At the SevenNet-0 (machine-learned potential) level, Bi2InGaO6 (R3) shows a modulus of rigidity (Hill average) of 43.36 GPa, a Young's modulus E in the Hill approximation of 117.6 GPa, a highest zone-center phonon frequency of the computed cell of 532.4 cm⁻¹ and an energy relative to the composition-weighted average of BiInO₃ and BiGaO₃ in their R32 forms of -0.393 meV per atom.

According to PBE+D4, cubic aluminum indium phosphide (AlIn₃P₄) (#215) has a modulus of rigidity (Hill average) of 34.32 GPa, a Young's modulus E in the Hill approximation of 88.67 GPa, an energy relative to the composition-weighted average of InP and AlP in their F-43m forms of 8.504 meV per atom, a ν_VRH of 0.292, a hardness (Vickers, empirical estimate) of 5.183 GPa and a longitudinal acoustic velocity (polycrystalline average) of 5.225 km/s.

According to Stillinger-Weber (force field), tetragonal Zn₅S₂Se₂Te (#119) has a modulus of rigidity (Hill average) of 30.49 GPa, a Young's modulus E in the Hill approximation of 81.64 GPa, a C11 of 143.5 GPa, a C12 of 55.37 GPa, a C13 of 65.07 GPa and a C33 of 106.4 GPa.

At the SevenNet-0 (machine-learned potential) level, monoclinic AsP₂N₅ (#8) shows a modulus of rigidity (Hill average) of 81.02 GPa, a Young's modulus E in the Hill approximation of 191.9 GPa, a highest zone-center phonon frequency of the computed cell of 1077 cm⁻¹, an energy relative to the composition-weighted average of P₃N₅ and As₃N₅ in their Imm2 forms of 3.576 meV per atom, a ν_VRH of 0.184 and a longitudinal acoustic velocity (polycrystalline average) of 7.103 km/s.

At the PET-MAD-S 1.6 (machine-learned potential) level, cubic Nb₆InPb intermetallic (#200) shows a modulus of rigidity (Hill average) of 51.69 GPa, a Young's modulus E in the Hill approximation of 138.0 GPa, a highest zone-center phonon frequency of the computed cell of 196.3 cm⁻¹, an energy relative to the composition-weighted average of Nb₃Pb and Nb₃In in their Pm-3n forms of -4.284 meV per atom, a ν_VRH of 0.335 and a longitudinal acoustic velocity (polycrystalline average) of 4.664 km/s.

At the rev-vdW-DF2 level, hexagonal MoSeTe (#186) shows a modulus of rigidity (Hill average) of 33.68 GPa, a Young's modulus E in the Hill approximation of 81.18 GPa, a C11 of 149.8 GPa, a C12 of 35.31 GPa and a C13 of 12.90 GPa.

According to DFT (PBEsol), Y2Sc2Si3 (P-6m2) has a modulus of rigidity (Hill average) of 23.27 GPa, a Young's modulus E in the Hill approximation of 62.44 GPa, a C11 of 108.4 GPa, a C12 of 67.61 GPa, a C13 of 43.74 GPa and a C33 of 80.49 GPa.

According to MACE-MPA-0 (machine-learned potential), monoclinic lutetium tantalum niobium oxide (Lu₂TaNbO₈) (#3) has a modulus of rigidity (Hill average) of 52.48 GPa, a Young's modulus E in the Hill approximation of 137.5 GPa, a highest zone-center phonon frequency of the computed cell of 779.2 cm⁻¹, a ν_VRH of 0.310, a longitudinal acoustic velocity (polycrystalline average) of 4.818 km/s and an aggregate shear-wave velocity VS of 2.527 km/s.

At the PET-OMat-S (machine-learned potential) level, tetragonal In₅P₄Sb (#119) shows a modulus of rigidity (Hill average) of 26.46 GPa, a Young's modulus E in the Hill approximation of 67.89 GPa, a C11 of 93.29 GPa, a C12 of 23.14 GPa, a C13 of 40.31 GPa and a C33 of 74.71 GPa.

According to MACE-MPA-0 (machine-learned potential), monoclinic ZrSn₃Si₄S₂O₁₄ (#6) has a modulus of rigidity (Hill average) of 36.92 GPa, a Young's modulus E in the Hill approximation of 96.50 GPa, a highest zone-center phonon frequency of the computed cell of 989.6 cm⁻¹, an energy relative to the composition-weighted average of Zr₂Si₂SO₇ and Sn₂Si₂SO₇ in their Cm forms of -6.092 meV per atom, a ν_VRH of 0.307 and a longitudinal acoustic velocity (polycrystalline average) of 5.479 km/s.

According to SevenNet-l3i5 (machine-learned potential), KRbTa2O6 (C2/m) has a modulus of rigidity (Hill average) of 26.53 GPa, a Young's modulus E in the Hill approximation of 70.07 GPa, a highest zone-center phonon frequency of the computed cell of 851.1 cm⁻¹, an energy relative to the composition-weighted average of RbTaO₃ and KTaO₃ in their C2/m forms of -1.705 meV per atom, a ν_VRH of 0.321 and a longitudinal acoustic velocity (polycrystalline average) of 4.175 km/s.

According to PET-MAD-S 1.6 (machine-learned potential), Zn4SeS2Te (Amm2) has a modulus of rigidity (Hill average) of 29.78 GPa, a Young's modulus E in the Hill approximation of 77.09 GPa, a highest zone-center phonon frequency of the computed cell of 288.3 cm⁻¹, an energy relative to the composition-weighted average of Zn₄Se₃Te and Zn₄S₃Te in their Amm2 forms of 0.851 meV per atom, a ν_VRH of 0.294 and a longitudinal acoustic velocity (polycrystalline average) of 4.563 km/s.

According to PBE+D4, indium phosphide (InP) has a modulus of rigidity (Hill average) of 31.27 GPa, a Young's modulus E in the Hill approximation of 80.93 GPa, a C11 of 91.86 GPa, a C12 of 52.34 GPa, a C44 of 42.53 GPa and a ν_VRH of 0.294. In the lab, it shows a shear modulus of 34 GPa, a Young's modulus of 86 GPa, a C11 of 102.2 GPa (zinc blende, 300 K), a C12 of 58 GPa (zincblende), a C44 of 45.6 GPa and a Poisson's ratio of 0.369 (zincblende, 300 K, stress and strain within {111} plane; derived from measured elastic constants, ultrasonic wave velocity).

At the DFT (PBE) level, rhombohedral PbSnSSe (#160) shows a modulus of rigidity (Hill average) of 14.86 GPa, a Young's modulus E in the Hill approximation of 39.44 GPa, a C11 of 76.31 GPa, a C12 of 26.76 GPa, a C13 of 25.41 GPa and a C33 of 45.01 GPa.

According to DFT (PBEsol), monoclinic In₂ClI (#12) has a modulus of rigidity (Hill average) of 8.43 GPa, a Young's modulus E in the Hill approximation of 22.23 GPa, a ν_VRH of 0.319, a longitudinal acoustic velocity (polycrystalline average) of 2.476 km/s, an aggregate shear-wave velocity VS of 1.277 km/s and a Debye temperature from elastic constants of 134.8 K.

According to rigid-ion Morse (force field), Li2ZnGeO4 (C2/m) has a modulus of rigidity (Hill average) of 68.22 GPa and a Young's modulus E in the Hill approximation of 177.0 GPa.

At the MEAM (force field) level, trigonal MnFe₂ intermetallic (#164) shows a modulus of rigidity (Hill average) of 77.25 GPa, a Young's modulus E in the Hill approximation of 197.2 GPa, a C11 of 259.5 GPa, a C12 of 79.30 GPa, a C13 of 83.78 GPa and a C33 of 318.8 GPa.

According to PET-OMat-S (machine-learned potential), tetragonal TaNSe (#129) has a modulus of rigidity (Hill average) of 69.64 GPa, a Young's modulus E in the Hill approximation of 183.5 GPa, a C11 of 276.0 GPa, a C12 of 141.2 GPa, a C13 of 114.1 GPa and a C33 of 229.2 GPa.

According to SevenNet-l3i5+D3(BJ) (machine-learned potential), orthorhombic Rb₂KB₂Ta₃O₁₂ (#38) has a modulus of rigidity (Hill average) of 67.79 GPa, a Young's modulus E in the Hill approximation of 177.8 GPa, a highest zone-center phonon frequency of the computed cell of 1275 cm⁻¹ and an energy relative to the composition-weighted average of K₃B₂Ta₃O₁₂ and Rb₃B₂Ta₃O₁₂ in their P-62m forms of 0.210 meV per atom.

At the r2SCAN meta-GGA level, orthorhombic calcium magnesium hydride (CaMg₃H₈) (#71) shows a modulus of rigidity (Hill average) of 26.42 GPa, a Young's modulus E in the Hill approximation of 66.97 GPa, a highest zone-center phonon frequency of the computed cell of 1491 cm⁻¹, an energy relative to the composition-weighted average of MgH₂ and CaH₂ in their P42/mnm forms of 17.62 meV per atom, a ν_VRH of 0.267 and a longitudinal acoustic velocity (polycrystalline average) of 7.493 km/s.

According to PBE+D3(BJ), aluminum antimonide (AlSb) has a modulus of rigidity (Hill average) of 29.26 GPa, a Young's modulus E in the Hill approximation of 74.47 GPa, a C11 of 81.21 GPa, a C12 of 41.20 GPa, a C44 of 37.76 GPa and a ν_VRH of 0.272. In experiments on AlSb (F-43m), the shear modulus is 31.9 GPa, the Young's modulus is 79.4 GPa (zincblende, isotropic polycrystal average), the C11 is 89.4 GPa (cubic ZnS structure), the C12 is 44.25 GPa (zincblende, 300 K), the C44 is 41.5 GPa (single crystal, 298 K, adiabatic) and the Poisson's ratio is 0.268 (isotropic average of measured elastic constants).

According to MEAM (force field), cubic CoCu₃ intermetallic (#221) has a modulus of rigidity (Hill average) of 64.29 GPa, a Young's modulus E in the Hill approximation of 169.1 GPa, a highest zone-center phonon frequency of the computed cell of 223.0 cm⁻¹, an alloy formation energy referenced to the Fm-3m phases of copper and cobalt of 128.9 meV per atom, a ν_VRH of 0.315 and a longitudinal acoustic velocity (polycrystalline average) of 5.204 km/s.

According to PET-OMat-S (machine-learned potential), tetragonal hafnium zirconium nitride (Hf₄ZrN₅) (#139) has a modulus of rigidity (Hill average) of 133.9 GPa, a Young's modulus E in the Hill approximation of 341.2 GPa, a C11 of 420.6 GPa, a C12 of 213.3 GPa, a C13 of 121.6 GPa and a C33 of 512.7 GPa.

At the MACE-MPA-0 (machine-learned potential) level, rhombohedral Cd₄ZnS₃Se₂ (#160) shows a modulus of rigidity (Hill average) of 14.81 GPa, a Young's modulus E in the Hill approximation of 40.21 GPa, a C11 of 70.13 GPa, a C12 of 35.31 GPa, a C13 of 32.09 GPa and a C33 of 85.84 GPa.

At the MACE-MPA-0 (machine-learned potential) level, tetragonal LaGe₂TaO₈ (#119) shows a modulus of rigidity (Hill average) of 63.78 GPa, a Young's modulus E in the Hill approximation of 170.1 GPa, a C11 of 280.5 GPa, a C12 of 59.58 GPa, a C13 of 127.2 GPa and a C33 of 395.7 GPa.

At the PET-MAD-S 1.6 (machine-learned potential) level, monoclinic rubidium calcium hafnium selenide (Rb₂CaHfSe₄) (#12) shows a modulus of rigidity (Hill average) of 26.72 GPa and a Young's modulus E in the Hill approximation of 65.52 GPa.

According to PET-OMat-S (machine-learned potential), MnFe2Ni (Pmmm) has a modulus of rigidity (Hill average) of 75.07 GPa and a Young's modulus E in the Hill approximation of 188.3 GPa.

At the SevenNet-0 (machine-learned potential) level, rhombohedral titanium indium oxide (Ti₃InO₆) (#146) shows a modulus of rigidity (Hill average) of 45.63 GPa, a Young's modulus E in the Hill approximation of 120.1 GPa, a highest zone-center phonon frequency of the computed cell of 505.4 cm⁻¹ and an energy relative to the composition-weighted average of In₂O₃ and Ti₂O₃ in their R-3c forms of 33.92 meV per atom.

According to MACE-MPA-0+D3(BJ) (machine-learned potential), rhombohedral cadmium hafnium chloride (CdHfCl₆) (#146) has a modulus of rigidity (Hill average) of 7.46 GPa, a Young's modulus E in the Hill approximation of 18.85 GPa, a C11 of 32.62 GPa, a C12 of 14.36 GPa, a C13 of 4.10 GPa and a C33 of 18.49 GPa.

According to MACE-MPA-0 (machine-learned potential), rhombohedral GeLuScTiO₆ (#146) has a modulus of rigidity (Hill average) of 47.87 GPa, a Young's modulus E in the Hill approximation of 129.2 GPa, a C11 of 205.1 GPa, a C12 of 119.8 GPa, a C13 of 112.6 GPa and a C33 of 187.8 GPa.

At the SevenNet-0 (machine-learned potential) level, monoclinic cadmium aluminum gallium sulfide (Cd₂AlGa₃S₈) (#5) shows a modulus of rigidity (Hill average) of 19.09 GPa, a Young's modulus E in the Hill approximation of 48.42 GPa, a highest zone-center phonon frequency of the computed cell of 408.5 cm⁻¹, an energy relative to the composition-weighted average of CdGa₂S₄ and CdAl₂S₄ in their I-4 forms of 0.610 meV per atom, a ν_VRH of 0.268 and a longitudinal acoustic velocity (polycrystalline average) of 4.087 km/s.

According to DFT-LDA, rhombohedral GeBi₂Se₂Te₂ (#160) has a modulus of rigidity (Hill average) of 27.72 GPa, a Young's modulus E in the Hill approximation of 68.81 GPa, a C11 of 93.51 GPa, a C12 of 24.37 GPa, a C13 of 29.75 GPa and a C33 of 54.47 GPa.